Computed values

Within DFT-HSE06, Na3CuO2 (Ibam) is found to have a calculated direct gap Eg^dir of 2.70 eV. Within DFT-HSE06, Mg(IO3)2 (P3) is found to have a calculated direct gap Eg^dir of 5.09 eV. Ag2InAlTe4 (I-4) was studied in r2SCAN+rVV10, where its calculated direct gap Eg^dir equals 1.09 eV. Within PBE0, CsNaLi3Cl5 (Pm) is found to have a calculated direct gap Eg^dir of 7.22 eV and a mass density of 2.35 g/cm^3. KSrP (P4/nmm) was studied in DFT-HSE06, where its calculated direct gap Eg^dir equals 1.91 eV. TiSe3 (Pmmn) was studied in r2SCAN+rVV10, where its calculated direct gap Eg^dir equals 0.23 eV. Within DFT-HSE06, RbSnF3 (R3m) is found to have a calculated direct gap Eg^dir of 5.59 eV. Within DFT-r2SCAN, Ta2H7SiAs3O18 (Pc) is found to have a calculated direct gap Eg^dir of 4.11 eV. Within DFT-HSE06, Ba2MnZnSb2F2 (P-4m2) is found to have a calculated direct gap Eg^dir of 1.44 eV. Within HSE06+D3, YGaSe3 (Cmc21) is found to have a calculated direct gap Eg^dir of 2.09 eV, a mass density of 5.01 g/cm^3 and a decomposition energy (negative if stable) of 69 meV per atom. Ac2MgZrO6 (P2_1/c) was studied in DFT-PBEsol, where its calculated direct gap Eg^dir equals 3.42 eV. PdAl2S4 (I4/m) was studied in DFT-HSE06, where its calculated direct gap Eg^dir equals 2.95 eV. Within DFT-HSE06, Sb2O3 (Cmc2_1) is found to have a calculated direct gap Eg^dir of 3.85 eV and a calculated Eg (with SOC) of 3.84 eV. Experimentally, Sb2O3 (Pccn) has an optical gap of 3.32 eV (taking the transition as direct, at an unstated temperature, by diffuse reflectance, on a powder). Experimentally, Sb2O3 (phase not stated) has a band gap of 4.2 eV. Within DFT-HSE06, chalcopyrite-type NaPN2 is found to have a calculated direct gap Eg^dir of 6.36 eV. ThCoBi (F-43m) was studied in DFT-HSE06, where its calculated direct gap Eg^dir equals 1.63 eV. Within DFT-HSE06, LiAlO2 (I-42d) is found to have a calculated direct gap Eg^dir of 7.15 eV, a mass density of 2.72 g/cm^3 and a decomposition energy (negative if stable) of 24 meV per atom. Experiment gives LiAlO2 (γ, P41212) a density of 2.55 g/cm³. Within DFT-HSE06, Sc3GaN4 (Pm-3m) is found to have a calculated direct gap Eg^dir of 0.64 eV. Within DFT-HSE06, SrCaSn2O6 (Imm2) is found to have a calculated direct gap Eg^dir of 3.87 eV, a mass density of 5.96 g/cm^3 and a decomposition energy (negative if stable) of 23 meV per atom. anti-Ruddlesden-Popper Ca4Sb2O (I4/mmm) was studied in DFT-HSE06, where its calculated direct gap Eg^dir equals 1.86 eV. LiSrHS (P4/nmm) was studied in DFT-r2SCAN, where its calculated direct gap Eg^dir equals 4.17 eV. Within DFT-r2SCAN, AgBiSbAs5P8 (P2_1/m) is found to have a calculated direct gap Eg^dir of 1.55 eV. Rb8CdBr10F40 (I422) was studied in DFT-HSE06, where its calculated direct gap Eg^dir equals 4.73 eV. Within DFT-HSE06, Na2Ta2O5F2 (I4_1md) is found to have a calculated direct gap Eg^dir of 5.55 eV and a calculated Eg (with SOC) of 5.18 eV. Ba3Sc2O6 (I4/mmm) was studied in DFT-HSE06, where its calculated direct gap Eg^dir equals 3.42 eV.